Calculated properties

According to r2SCAN+rVV10, BaLi$_{2}$S$_{2}$ (I4/mmm) has a volume per atom of 20.0 Å³ per atom.
According to r2SCAN+rVV10, CsF$_{5}$Sn$_{2}$ (Imm2) has a volume per atom of 19.4 Å³ per atom.
According to r2SCAN+rVV10, BrCl$_{2}$CsGe (P3$_{1}$) has a volume per atom of 32.3 Å³ per atom.
According to DFT-r2SCAN, Ba$_{2}$H$_{2}$Tl$_{2}$Yb (I4/mmm) has a volume per atom of 27.5 Å³ per atom.
At the DFT-r2SCAN level, Be$_{2}$N$_{2}$Ta (P-3m1) shows a volume per atom of 8.1 Å³ per atom.
According to DFT-HSE06, Cu6Hg3As4S12 (R3) has a volume per atom of 20.8 Å³ per atom. When it is measured, the volume is 20.31 Å³/atom (diffraction).
According to rev-vdW-DF2, SbTe$_{2}$Tl (R-3m) has a volume per atom of 33.8 Å³ per atom. In the lab, it shows a volume of 32.93 Å³/atom (diffraction).
According to DFT-r2SCAN, N$_{2}$SiSr (R-3m) has a volume per atom of 11.3 Å³ per atom. In the lab, N2SiSr (P21/c) shows a volume of 13.71 Å³/atom (150 K, diffraction).
According to r2SCAN+rVV10, B$_{2}$S$_{3}$ (P-6c2) has a volume per atom of 21.7 Å³ per atom. Experimentally, B2S3 (P21/c) has a volume of 20.04 Å³/atom (diffraction).
According to r2SCAN+rVV10, ScHf2Os3Si3 (Amm2) has a volume per atom of 15.4 Å³ per atom.
According to DFT-r2SCAN, FMgNa$_{2}$O$_{4}$P (Pbcn) has a volume per atom of 11.5 Å³ per atom. In the lab, FMgNa2O4P (Pbcn) shows a volume of 11.78 Å³/atom (diffraction).
According to DFT-r2SCAN, CsF$_{6}$V (R-3) has a volume per atom of 17.0 Å³ per atom.
According to r2SCAN+U, FeO$_{8}$P$_{2}$Zn$_{2}$ (P-3) has a volume per atom of 12.1 Å³ per atom.
According to DFT-r2SCAN, Al$_{4}$CN$_{4}$Nb (P3m1) has a volume per atom of 10.7 Å³ per atom.
According to DFT-r2SCAN, DyNaPb$_{2}$ (P4/mmm) has a volume per atom of 27.0 Å³ per atom.
According to DFT-r2SCAN, NO$_{3}$Pa$_{2}$ (P-4m2) has a volume per atom of 13.3 Å³ per atom.
According to r2SCAN+U, CoK$_{3}$O$_{4}$ (I-43m) has a volume per atom of 17.0 Å³ per atom.
At the r2SCAN+rVV10 level, Rb2LiInI6 (Fm-3m) shows a volume per atom of 39.6 Å³ per atom.
According to r2SCAN+rVV10, BeF$_{3}$Na (P-1) has a volume per atom of 11.6 Å³ per atom.
At the r2SCAN+rVV10 level, C$_{2}$HgN$_{2}$O$_{2}$ (R-3m) shows a volume per atom of 15.6 Å³ per atom.
At the r2SCAN+rVV10 level, NbO$_{6}$Re (I4) shows a volume per atom of 13.6 Å³ per atom.
According to r2SCAN+rVV10, La$_{6}$SbSn (Fm-3m) has a volume per atom of 31.1 Å³ per atom.
According to DFT-r2SCAN, RaSr (Pm-3m) has a volume per atom of 64.6 Å³ per atom.
According to DFT-r2SCAN, Ba4Si23 (Pm-3n) has a volume per atom of 20.6 Å³ per atom.
At the r2SCAN+D4 level, Sb$_{2}$Se$_{2}$Te (R-3m) shows a volume per atom of 29.2 Å³ per atom. In the lab, Sb2Se2Te (R3m) shows a volume of 28.79 Å³/atom (diffraction).
According to r2SCAN+rVV10, Al$_{2}$CaTe$_{4}$ (C2/c) has a volume per atom of 33.8 Å³ per atom.
According to DFT-PBEsol, L12 Pt3Ge (Pm-3m) has a volume per atom of 15.0 Å³ per atom.
At the DFT-r2SCAN level, Au$_{2}$O$_{4}$S (C222) shows a volume per atom of 14.9 Å³ per atom.
At the DFT-r2SCAN level, Hg$_{4}$Mg$_{7}$ (Ibam) shows a volume per atom of 21.6 Å³ per atom.
At the DFT-r2SCAN level, Pb6Sb6S17 (P21212) shows a volume per atom of 25.4 Å³ per atom. When Pb6Sb6S17 (P21212) is measured, the volume is 24.61 Å³/atom (diffraction).
According to r2SCAN+rVV10, KNaO$_{4}$S (P3m1) has a volume per atom of 13.5 Å³ per atom. When it is measured, the volume is 13.96 Å³/atom (diffraction).
At the DFT-r2SCAN level, Be$_{2}$K$_{2}$O$_{3}$ (P-1) shows a volume per atom of 15.9 Å³ per atom.